Simulation summary

| Crystal | Space group | System | expt. | Theory | Result |
|---|---|---|---|---|---|
| trigonal Pu₂O₂S | P-3m1, no. 164 | S-site P (P_S), site fraction 1/6 | - | PBEsol | cell parameter a 3.808 angstrom; lattice parameter c 6.535 angstrom; average of the 6 shortest interatomic distances from the doping site 2.821 angstrom; change in average atomic volume -0.262 % |
| rhombohedral PuB₂C | R-3m, no. 166 | - | band gap 0 eV (a metal, no gap) | SOGGA | computed bandgap 0.00 eV |